First-principles data

According to PET-OMat-S (machine-learned potential), rhombohedral In3Ga2P2As3 (R3m) has a bulk modulus of 55 GPa. According to PBEsol, tetragonal intermetallic HfTiRhAg3 (P4mm) has a volume of 16.7 Å³ per atom. At the optPBE-vdW level, MoFe3B4 (Cc) shows a magnetic moment of 0.61 μB per atom. At the OFR2 level, LiAg2 (Fd-3m) shows a density of states within about 0.2 eV of the Fermi level of 0.315 states/eV per atom. According to ωB97X, Rb2CuCrCl6 (P-3m1) (spins parallel) has a calculated band gap of 7.06 eV. According to OFR2, tetragonal intermetallic Au12Zn3Sn (P4/mmm) (remark: doubtful: it includes the strain energy of another functional's geometry) has a formation energy of -0.08 eV per atom. At the HSE06 level, tetragonal intermetallic FeCo2Ni (I-4m2) shows a calculated band gap of 0.00 eV. At the MEAM (force field) level, cubic intermetallic MnFe7 (Im-3m) (remark: without LO-TO splitting) shows a highest zone-center phonon of 281 cm⁻¹. At the r2SCAN level, Sc2In2Al3N7 (Cm) (-0.8% uniaxial strain along [010]) shows a volume of 10.5 Å³ per atom. According to HSE06, trigonal Hf2TaS2Se4 (P3m1) has a density of states within about 0.2 eV of the Fermi level of 0.211 states/eV per atom. At the PBEsol level, KYbBr3 (Pm-3m) (+1.5% biaxial strain in the (111) plane) (remark: doubtful: two programs disagree under PBEsol) shows an energy relative to the unstrained cell of 1.386 meV/atom. According to r2SCAN, orthorhombic vanadium silicide (V5Si) (Cmmm) (+2% biaxial strain in the (001) plane) has a longest distance from Si to its first shell of neighbours of 3.060 Å and a strain normal to the (001) plane of -2.087 %. According to MACE-MPA-0 (machine-learned potential), tetragonal intermetallic Nb2MnIn (P4/mmm) has a shear modulus (Hill average) of 32.26 GPa, a Young's modulus (Hill average) of 89.45 GPa, an elastic constant C11 of 220.9 GPa, an elastic constant C12 of 99.12 GPa, an elastic constant C13 of 93.09 GPa and an elastic constant C33 of 177.7 GPa. At the vdW-DF-C09 level, cubic intermetallic RuSn2 (Fm-3m) shows a calculated band gap of 0.00 eV. According to HSE06, PbCd3SeTe3 (Pmm2) has a lattice constant a of 4.710 Å, a lattice constant b of 9.253 Å, a lattice constant c of 6.704 Å, a density of 5.718 g/cm³, a mean distance to the nearest neighbour of 2.796 Å and a shortest distance from Se to its first shell of neighbours of 2.691 Å. At the r²SCAN+rVV10 level, Os4Rh5 (I4/mmm) (on the lattice of Os4Pt5) shows a calculated band gap of 0.00 eV. According to r2SCAN, Hg8SeTe7 (R3m) has a calculated band gap of 0.00 eV. At the Stillinger-Weber (force field) level, Cd5HgS4Se2 (P3m1) shows an elastic constant C44 of 31.50 GPa, a Poisson's ratio (Hill average) of 0.256, a longitudinal speed of sound in a polycrystal of 4.326 km/s, a transverse speed of sound in a polycrystal of 2.478 km/s and an elastic Debye temperature of 277.4 K. At the PBEsol level, Fe2Sb3 (R-3c) shows a volume of 18.8 Å³ per atom. According to PBEsol, monoclinic Mg2Zn4Se5Te (Cm) has a formation energy of -0.77 eV per atom. According to r²SCAN+D3(BJ), triclinic C4H12I4N2 (P-1) (at 3 GPa) has a volume of 12.4 Å³ per atom. Experiment gives C4H12I4N2 (P-1) at ambient pressure a volume of 14.31 Å³/atom (85 K, diffraction). According to LC-ωPBE, KRhGeS4 (Imma) has a calculated smallest direct gap of 5.565 eV and a median energy of the optical transitions of 9.397 eV. According to TASK, rhombohedral H4MnAs3NS6 (R3) (+2.25% biaxial strain in the (0001) plane) has a largest spin moment on one atom of 4.563 μB. According to PBEsol, SbBi3 (Im-3m) (remark: without LO-TO splitting) has a highest zone-center phonon of 81 cm⁻¹.